Computed values

Compound; Space group; Case; Theory; Remark; Result; experiment
Mn1 Se4 Si1 Tl2; I4̄2m; -; PBEsol; -; "vt (polycrystal) 1.409 km/s; θD from elastic constants 160.4 K"; -
RaSr2Hg6As6; P-31m; -; PBEsol; without LO-TO splitting; highest-frequency Γ mode without LO–TO splitting 190 cm-1; -
Pb2 S1 Te3 Zn2; R3m; -; PBEsol; -; average volume per atom 32.3 Å³ per atom; -
scandium hafnium nitride ScHfN; P6̄m2; -; rMS-RPBEl; -; density of states within about 0.2 eV of the Fermi energy 0.376 states/eV per atom; -
SrIn; R-3m; started as CuPt type; r2SCAN+D3(BJ)-ATM; -; formation energy -0.29 eV/atom; -
intermetallic Fe₅Pt₆Pd; Cmmm; spins alternating (100) planes; PBEsol; -; "calculated density 15.78 g/cm^3; average nearest-neighbor distance ⟨dNN⟩ 2.621 Å"; -
dolomite-type CdMgC2O6; R-3; -; SevenNet-0 (machine-learned potential); -; average volume per atom 10.7 Å³ per atom; volume 10.30 Å³/atom (diffraction)
beryllium iron silicide BeFeSi; I4mm; -; r2SCAN; -; CBM effective mass 1.38 mₑ; -